Calculated properties

Task: estimate the PBEsol+DMFT result for orthorhombic AlTiZnGa intermetallic (Pmmm).
Answer: calculated band gap 0.0 eV

Task: estimate the r2SCAN result for rhombohedral In2Al5P3Sb4 (R3m).
Answer: lattice constant a 4.233 Å, lattice constant c 72.91 Å, density 4.158 g/cm³ and mean distance to the nearest neighbour 2.537 Å

Q: What does MS0 give for orthorhombic dicopper tin trisulfide (Cu2SnS3) (Cmc2_1)?
A: The calculated band gap is 0.0 eV.

Q: What does GLLB-SC give for monoclinic ordered InTe0.5Se0.5 (Cm) (+1% uniaxial strain parallel to [010])?
A: The calculated band gap is 0.9 eV.

Task: estimate the r2SCAN+D3(BJ) result for monoclinic In3GaSe3S (Cm) (+1.5% uniaxial deformation along [001], cell otherwise fixed).
Answer: lowest optical phonon at the zone centre (negative if imaginary) 44.39 cm⁻¹

Q: What does rVV10 give for IO2F (Cc) (remark: without LO-TO splitting)?
A: The highest zone-center phonon is 816 cm-1.

When MoSi2 (I4/mmm) is measured, the highest zone-centre phonon is 440 cm⁻¹ (Raman scattering).
Q: What does PBEsol give for C40 moly disilicide (remark: without LO-TO splitting)?
A: The highest zone-center phonon is 417 cm-1.

Task: estimate the revTPSS result for hexagonal strontium silver silicide SrAg3Si2 (P6/mmm).
Answer: density of states within about 0.2 eV of the Fermi level 0.479 states/eV per atom

Q: What does AM05 give for trigonal cesium hexafluorostannate(IV) (Cs2SnF6) (P-3m1)?
A: The mean electronic relative permittivity is 2.266, the long-wavelength refractive index (mean over directions) is 1.505 and the birefringence (extraordinary less ordinary index) is -0.022.

Q: What does optB88-vdW give for Fe3Cu4Ga (P4/mmm)?
A: The density of states within about 0.2 eV of the Fermi level is 0.688 states/eV per atom, the spin polarisation near the Fermi level is -56.60 % and the largest spin moment on one atom is 2.673 μB.

Task: estimate the PBE0 result for monoclinic ordered Ga0.75Al0.25Sb (Cm).
Answer: calculated smallest direct gap 1.494 eV

Q: What does PET-OMat-S (machine-learned potential) give for tetragonal SnGe2SiS8 (P-4)?
A: The bulk modulus is 17 GPa.